When H16Na2O12S [P-1, triclinic] (+2.25% equibiaxial strain in (001)) is calculated with r2SCAN+D3(BJ), the cell volume per atom is 8.5 Å³ per atom. Experimentally, unstrained H16Na2O12S (P-1) has a volume of 8.45 Å³/atom (293 K, diffraction).

We ran DFT (PBEsol) on manganese diselenide [Cmmm, orthorhombic] and found that its cell volume per atom is 19.0 Å³ per atom. Experiment gives MnSe2 (Pa-3) a volume of 22.02 Å³/atom (diffraction).